Calculations on BaCu2Zn9 [I41/amd] with linear response in r2SCAN yield a λe-ph of 0.36.
With linear response in r2SCAN, we obtain for Ti4Ta2C5 [C2/m] a λe-ph of 0.30.
Calculations on Pd3B [Pnma] with linear response in r2SCAN yield a λe-ph of 0.28.
Calculations on Ru2BeSi [Fm-3m] (spin-orbit: if heavy) with linear response in r2SCAN yield a λe-ph of 0.45.
With linear response in r2SCAN, we obtain for FeNiSi4 [P4/mmm] a λe-ph of 0.44.
Calculations on Tm6YS8 [Fm-3m] with linear response in r2SCAN yield a λe-ph of 0.40.
With linear response in r2SCAN, we obtain for rhombohedral elemental phosphorus a λe-ph of 0.47.
Calculations on CaC6 [P6/mmm] (spin-orbit: if heavy) with linear response in r2SCAN yield a λe-ph of 1.09. In experiments on CaC6 (R-3m), the electron–phonon coupling constant is 0.71 (by McMillan's formula, McMillan formula).
Calculations on ZrN (zirconium mononitride) [R-3m] (spin-orbit: if heavy) with linear response in r2SCAN yield a λe-ph of 0.64. Experimentally, ZrN (Fm-3m) has an electron–phonon coupling constant of 0.67.
Calculations on MgAl4Ti5N10 [P3m1] with linear response in PBEsol yield a λe-ph of 0.84.
Calculations on Ir9Si5 [P-3m1] with linear response in r2SCAN yield a λe-ph of 0.53.
Calculations on ScZrTc4 [F-43m] (spin-orbit: if heavy) with linear response in r2SCAN yield a λe-ph of 1.67.